DFT results

## Pb2Si3C5 (No. 156)
PBE results
remark: doubtful: the gap is so narrow that the bands may be inverted
electron band mass: 0.12 m0

## NbHf3O8 (No. 121)
r2SCAN results
formation energy per atom: -3.44 eV per atom

## HfSrTe6, two-dimensional structure, +2% biaxial strain in its plane
PBEsol results
electronic DOS in a window of about ±0.2 eV centered on the Fermi energy: 0.422 states/eV per atom
energy relative to the unstrained structure: 10.71 meV per atom
mean normal membrane stress (tension positive): 3.472 N/m

## In2O (Pn-3m)
MS2 results
electronic DOS in a window of about ±0.2 eV centered on the Fermi energy: 0.452 states/eV per atom

## PbHfCaSrO6 (No. 216)
SevenNet-l3i5 (machine-learned potential) results
mean atomic volume: 14.7 Å3/atom

## BaTiO3 (barium titanate) (No. 38)
SCAN results
mean atomic volume: 13.1 Å3/atom
expt.: volume = 12.87 Å³/atom (diffraction)

## Sn2AuAgNi4 (No. 123), +1.5% biaxial strain in the (001) plane
PBE results
ε_⊥ (normal to the (001) plane): -2.585 %

## Pb3SnTi2O9 (Cmmm)
PBEsol results
m_h* (harmonic average over directions): 0.491 m0